Computed values

Task: estimate the HSE06@PBE result for InTe (space group #12) (remark: doubtful: the step to a band edge, which was taken from another method's bands, may not hold here).
Answer: calculated E_g^dir 0.624 eV
Experiment gives InTe (I4/mcm) a band gap of 0.22 eV (polycrystal, optical absorption).

Task: estimate the HSE06@PBE result for defect chalcopyrite HgGa2S4 (space group #82).
Answer: calculated E_g^dir 2.431 eV
Experimentally, it has a smallest direct gap of 2.85 eV (single crystal, 300 K, approximate, onset of direct transitions, Schottky barrier photosensitivity spectrum).

Q: What does GW (G0W0 from PBEsol) give for O3-NaScO2 (+1.5% biaxial strain in the (0001) plane)?
A: The calculated E_g^dir is 6.790 eV.

Q: What does GGA-PBE give for ZrSi5N8 (space group #6) (-2.4% biaxial strain in the (100) plane)?
A: The calculated E_g^dir is 2.528 eV.